First-principles data

formula & symmetry & system & method & result & experiment \\
\hline
Zr2YSe4 & P2/m & - & BLYP & density of states within about 0.2 eV of the Fermi level 0.568 states/eV per atom & - \\
B5N4As & Imm2, #44 & - & TPSS & density of states within about 0.2 eV of the Fermi level 0.025 states/eV per atom & - \\
Zr2TiMo9 & Immm, #71 & - & HSEsol & volume 16.0 Å³/atom & - \\
MnCo5P & P4/mmm, #123 & - & DFT-PBEsol & density 8.591 g/cm³; mean distance to the nearest neighbour 2.260 Å; lattice constant a 3.504 Å; lattice constant c 5.993 Å; mean distance from the Co site to its first shell of neighbours 2.343 Å & - \\
Cu2CrGeSe4 & Pmn21, #31 & - & DFT-PBEsol & density of states within about 0.4 eV of the Fermi level 0.445 states/eV per atom; spin polarisation near the Fermi level 72.06 %; largest spin moment on one atom 3.456 μB & - \\
Ge (germanium) & C2/m, #12 & - & DFT-PBEsol & volume 23.9 Å³/atom & Ge (Fd-3m): volume = 22.64 Å³/atom (298 K, diffraction) \\
CdHg2Zn2Te5 & R3m, #160 & - & M06-HF & computed band gap 5.69 eV & - \\
InGa3N4 & R3m & +4.5% shear strain between [0001] and [1-100] & DFT-r2SCAN & computed smallest direct gap 0.879 eV & InGa3N4 (alloy, P63mc): band gap = 2.55 eV (film, 105 nm, 295 K, optical transmission) \\